DFT results

Hf2AuCuSi4 in P-4m2, #115 | DFT (PBEsol) | heat of formation -0.51 eV/atom
MoP in P-6m2, #187, at p = 4.5 GPa | DFT (PBEsol) | relative change in volume ΔV/V0 -1.849 %
defect chalcopyrite CdIn2Te4 in I-4, +0.8% uniaxial strain along [001] | HSE06 hybrid DFT | computed Eg 1.55 eV [experiment: unstrained CdIn2Te4 (I-4): band gap = 1.15 eV (indirect)]
LaScAl2O6 in Imm2, #44 | mBJ | computed smallest direct gap 4.776 eV
CaV2O6 in C2/m, #12 | DFT (PBEsol) | computed Eg 2.66 eV
Hf3Zr2C4N in Cm, #8 | DFT (PBE) | density of states within about 0.2 eV of the Fermi energy 0.157 states/eV per atom
Ga3AlAs4 in I-42m, +3% uniaxial strain along [100], other dimensions held | GFN1-xTB (tight binding) (remark: without LO-TO splitting) | highest-frequency Γ mode without LO–TO splitting 304 cm-1
TiCu in R-3m, #166 | DFT (PBE) | lattice constant a 2.718 Å | lattice constant c 13.71 Å | density 6.332 g/cc | average nearest-neighbor distance 2.718 Å | closest interatomic contact involving copper 2.718 Å [experiment: TiCu (amorphous): density = 6.25 g/cm³]
Ta3TiB4 in Pm-3m, #221, lattice fixed to that of Ta3TiC4 | rSCAN | density of states within about 0.2 eV of the Fermi energy 0.192 states/eV per atom
BaPbHf2O6 in P4/mmm | WC | CBM effective mass 0.65 m₀
SnGe3SSe2Te in Pmm2, #25 | DFT (PBEsol) | heat of formation -0.23 eV/atom
In5GaN6 in P3m1, #156, +3% equibiaxial strain in (0001) | GFN1-xTB (tight binding) | volume per atom 17.2 A^3/atom
PbMgSSe in Pmm2, #25 | HSE06@PBE | computed smallest direct gap 0.778 eV
Ta3CN2 in Amm2, #38, -1.2% equibiaxial strain in (001) | DFT (PBEsol) | density of states within about 0.2 eV of the Fermi energy 0.212 states/eV per atom | energy difference ΔE with respect to the unstrained lattice 6.828 meV per atom | mean biaxial stress (tension positive) -7.875 GPa
Ag3In in P-3m1, #164, -1.2% equibiaxial strain in (0001) | DFT-LDA | lowest zone-centre optic mode frequency (negative when imaginary) 51.17 cm-1
CdSn2GeO4 in Cm, #8, at p = 4.5 GPa | rev-vdW-DF2 | hole conductivity effective mass (directional harmonic mean) 1.419 m₀
Ta2Al3C4 in P63/mmc | SevenNet-l3i5 (machine-learned potential) | bulk modulus B 206 GPa
Sc3GaAl2N6 in P3m1 | optB88-vdW | computed Eg 2.56 eV
ScCu2InO4 in C2/m, #12, -3% equibiaxial strain in (001) | PET-OMAD-S (machine-learned potential) | volume per atom 12.8 A^3/atom
monoclinic NaOH in P2_1/m, #11, under biaxial strain of +2% in the (001) plane, other dimensions fixed | HSE06 hybrid DFT | computed smallest direct gap 4.727 eV
RbKCa2F6 in Fm-3m, +3% uniaxial strain along [001] | HSE06@PBE | computed Eg 8.44 eV
tetragonal BaNi2As2 in I4/mmm, #139, uniaxial [001] strain of +2% | DFT (PBE) | lattice constant a 4.128 Å | lattice constant c 12.09 Å | density 6.519 g/cc | average nearest-neighbor distance 2.586 Å | minimum first-shell coordination distance d_min of As 2.366 Å | longest As–X distance (X = first-shell neighbor) 2.366 Å [experiment: unstrained BaNi2As2 (I4/mmm): a = 4.112, c = 11.54 Å]
ZnMnTe2 in Pmmm, #47, under biaxial strain of +2.25% in the (010) plane, other dimensions fixed | DFT (PBEsol) | average nearest-neighbor distance 2.843 Å | minimum first-shell coordination distance d_min of Zn 2.843 Å | longest Zn–X distance (X = first-shell neighbor) 2.900 Å
ZrN in P63/mmc, -1.5% biaxial strain in the (0001) plane | WC | lowest zone-centre optic mode frequency (negative when imaginary) 186.7 cm-1
Pb2HfZrO6 in P4mm, #99, +1.6% equibiaxial strain in (110) | DFT (PBEsol) | volume per atom 14.5 A^3/atom
w-BN in P63mc, -1.5% biaxial strain in the (0001) plane | DFT (PBE) (remark: without LO-TO splitting) | highest-frequency Γ mode without LO–TO splitting 1131 cm-1 [experiment: unstrained BN (hexagonal, AA' stacking, P63/mmc): highest zone-centre phonon = 1367 cm⁻¹ (infrared spectroscopy)]
RuCo in Cmmm, #65 | WC | magnetization M 1.17 μB/atom
PbSi4 in R3m, #160 | PET-OMat-S (machine-learned potential) (remark: without LO-TO splitting) | highest-frequency Γ mode without LO–TO splitting 464 cm-1
In4Ga2P3As3 in Cm, #8, uniaxial [001] strain of -1% | PBE0@PBE | computed Eg 1.45 eV
TiOsTe in F-43m, #216 | HSE06 hybrid DFT | computed Eg 1.32 eV
2H-ZnS, -1% equibiaxial strain in (0001) | Stillinger-Weber (force field) | volume per atom 19.6 A^3/atom [experiment: unstrained ZnS (P63mc): volume = 19.81 Å³/atom (diffraction)]
InAlN2 in P3m1, -2% biaxial strain in the (11-20) plane | DFT (PBEsol) | lattice constant a 3.273 Å | lattice constant c 5.340 Å | density 5.591 g/cc | average nearest-neighbor distance 1.933 Å | minimum first-shell coordination distance d_min of N 1.848 Å | longest N–X distance (X = first-shell neighbor) 2.151 Å